1. ScFeCo₂Sb₂ (space group #31): r2SCAN plasma frequency 2.14 eV, root-mean-square Fermi velocity 3.44 ×10⁵ m/s, ρ0λ product 41.3 ×10⁻¹⁶ Ω m², smallest intraband plasma frequency 0.84 eV, highest plasma frequency ωp in any direction 2.58 eV, ρλ along the most favorable axis 29.7 ×10⁻¹⁶ Ω m²
2. LaZnGa2 (space group Pnma): r2SCAN average La Bader charge 1.45 e, average Zn Bader charge -0.23 e, average Ga Bader charge -0.61 e
3. BaLaMg₂Sn₂ (space group #164): r2SCAN R(450 nm) 49 %, R(550 nm) 45 %, R(633 nm) 44 %, R(650 nm) 44 %
4. ZrCoNi₂ (space group #123): r2SCAN volume per atom 12.8 Å³/atom
5. CsTl2Br4 (space group Cmcm): r2SCAN+rVV10 C_abs/V of a small sphere in water (400–700 nm) 10 μm²/μm³, C_abs/V of a small sphere in water (700–1350 nm) 8.9 μm²/μm³
6. K2(H6TeO6)(SeO4) (space group C2/c): r2SCAN shifted to the HSE06 gap refractive index n along [010] at λ = 589 nm 1.59, refractive index n for 589 nm light polarised almost normal to the a–b plane 1.60, principal refractive index at 589 nm (6° from a) 1.61
7. Rb₂SbOF₅ (space group #107): r2SCAN hole effective mass in the ab plane 4.5 m_e
8. RhPt (space group #166): r2SCAN Rh 4d electron count per atom (filled states) 8.1, Rh 4d-band center vs. EF (occupied states) -3.06 eV, Pt 5d electron count per atom (filled states) 8.9, Pt 5d-band center vs. EF (occupied states) -3.66 eV
9. YTiSi₂O₇ (space group #5): r2SCAN+U convex hull distance ΔE_hull 0.0 meV per atom, crystal density 3.88 g/cm^3
10. RhGe (space group P21/c): r2SCAN volume per atom 14.6 Å³/atom [experimental value: RhGe (Pnma): volume 15.01 Å³/atom (diffraction)]
11. LaRh₂Cu₄ (space group #139): r2SCAN plasma frequency 3.26 eV, root-mean-square Fermi velocity 3.94 ×10⁵ m/s, ρ0λ product 20.5 ×10⁻¹⁶ Ω m², smallest intraband plasma frequency 3.24 eV, highest plasma frequency ωp in any direction 3.26 eV, ρλ along the most favorable axis 20.1 ×10⁻¹⁶ Ω m²
12. Zr4Ir12B15 (space group P-1): r2SCAN partial DOS of Zr 4d states at EF per eV and Zr atom 0.30, partial DOS of Ir 5d states at EF per eV and Ir atom 0.20, partial DOS of B 2p states at EF per eV and B atom 0.093